{"formula": "Pd₉Zr₂Mg", "sg": "P4/mmm", "case": "neutral Zr-on-Pd antisite defect (ZrPd) (site 3 of 4), 24-atom supercell", "xc": "r2SCAN+SOC", "density of states within about 0.4 eV of the Fermi energy [states/eV per atom]": 0.422}
{"formula": "CrSb₃S₈", "sg": "R-3m", "case": "two-dimensional (2D) nanosheet, 1-layer", "xc": "rVV10", "magnetic moment per atom [μB per atom]": 0.1}
{"formula": "Pt₄HfS₂Se₈", "sg": "Cm", "case": "two-dimensional (2D) nanosheet, layer count 2", "xc": "r2SCAN+D3(BJ)", "cleavage energy E_cl [J/m^2]": 0.4}
{"formula": "ZrSi2-type HfGe₂", "case": "(100) surface plane, t_film = 9.5 Å", "xc": "r2SCAN meta-GGA", "average nearest-neighbor distance ⟨d_NN⟩ [Å]": 2.636, "smallest interatomic separation [Å]": 2.456}
{"formula": "Ba2MgSeO6", "sg": "Fm-3m", "xc": "HSE06 hybrid DFT", "computed E_gap (HOMO-LUMO) [eV]": 2.647}
{"formula": "Heusler GaCo₂Ti", "case": "substitutional Zr impurity at the Ti site (ZrTi), 1 of 8 replaced", "xc": "PBEsol+DMFT", "maximum PM-phase persistent d-shell moment [Bohr magnetons]": 0.362, "highest instantaneous on-site magnetic moment of the d electrons [Bohr magnetons]": 1.578}
{"formula": "ZnTl₂F₄", "sg": "I4/mmm", "xc": "DFT-LDA", "computed direct gap E_g,dir [eV]": 3.320}
{"formula": "Pt₄Rh₅Fe", "sg": "P4/mmm", "xc": "GGA-PBEsol", "remark": "not the ground state", "magnetic moment per atom [μB per atom]": 0.2}
{"formula": "Zr2N2S", "sg": "P-3m1", "case": "(11-20) surface, 5.4 Å film", "xc": "HSE03", "valence band maximum below the vacuum level [eV]": 4.4}
{"formula": "Li6UO6", "sg": "R-3m", "case": "F substituting for O, 1 in 24", "xc": "r2SCAN meta-GGA", "substitutional energy [eV]": -1.1}
{"formula": "perovskite YGaO3", "sg": "Pnma", "case": "(001) surface, 7.9 Å film", "xc": "GGA-PBEsol", "electron affinity χ [eV]": 3.4}
{"formula": "Ni₂PtMn", "sg": "P4/mmm", "case": "neutral O in an interstitial position (Oᵢ), vs. pure elements, 32 atoms/cell", "xc": "GGA-PBEsol", "E_f [eV]": -0.6}
{"formula": "B₆P₃AsSb₂", "sg": "Cm", "case": "neutral native As interstitial (Asᵢ), vs. pure elements, 36 atoms/cell", "xc": "PET-OMat-S (machine-learned potential)", "E_f [eV]": 6.2}
{"formula": "YTaAl", "sg": "P4/nmm", "case": "(100) surface, 6.1 Å film", "xc": "GGA-PBEsol", "surface energy per unit area [J/m^2]": 1.8}
{"formula": "CuZnRh₃Lu₃Mg", "sg": "Pm", "xc": "r2SCAN meta-GGA", "density of states within about 0.4 eV of the Fermi energy [states/eV per atom]": 0.419, "formation energy referenced to the Amm2 phases of MgLu₃Rh₃Zn₂ and MgLu₃Rh₃Cu₂ [meV per atom]": -4.975}
{"formula": "Pt₆Sr₂BSb", "sg": "R-3m", "xc": "BEEF-vdW", "density of states within about 0.4 eV of the Fermi energy [states/eV per atom]": 0.337}
{"formula": "MoTi₅", "sg": "P-1", "case": "(110) surface plane, t_film = 5.3 Å", "xc": "HSE06 hybrid DFT", "density of states within about 0.2 eV of the Fermi energy [states/eV per atom]": 0.794}
{"formula": "Fe3Al2Si3", "sg": "P-1", "xc": "r2SCAN meta-GGA", "computed largest gap near E_F [eV]": 0.412, "computed E_gap (HOMO-LUMO) [eV]": 0.412, "experiment": "band gap = 0.18 eV (polycrystal, Arrhenius plot of resistivity)"}
{"formula": "Ga₂NiIr₂Ti₃Si", "sg": "Amm2", "xc": "GGA-PBEsol", "transverse elastic wave velocity in the polycrystal [km s⁻¹]": 3.130, "θ_D from elastic constants [K]": 430.7}
{"formula": "Zn₃Hg₂Se₂Te₃", "sg": "R3m", "case": "(11-20) surface plane, t_film = 6.5 Å", "xc": "r2SCAN meta-GGA", "valence band maximum below the vacuum level [eV]": 5.5}
{"formula": "YKFr₂Br₆", "sg": "Fm-3m", "case": "(110) surface plane, t_film = 8.2 Å", "xc": "GGA-PBEsol", "electron affinity χ [eV]": 2.1}
{"formula": "HgCu₂SiSe₂Te₂", "sg": "Fmm2", "case": "(110) surface plane, t_film = 11.8 Å", "xc": "r2SCAN meta-GGA", "surface energy per unit area [J/m^2]": 0.4}
{"formula": "Ga₂AgSe₄", "sg": "P-42m", "case": "substitutional In impurity at the Ag site (InAg), 1 of 4 replaced", "xc": "r2SCAN+SOC", "remark": "doubtful: it includes the strain energy of another functional's geometry", "substitutional energy [eV]": -2.0}
{"formula": "Ir₂Mg₄GeSi", "sg": "P-6m2", "case": "substitutional Bi impurity at the Ge site (BiGe), 1 of 4 replaced", "xc": "MS-B86bl", "remark": "doubtful: it includes the strain energy of another functional's geometry", "substitutional energy [eV]": 1.7}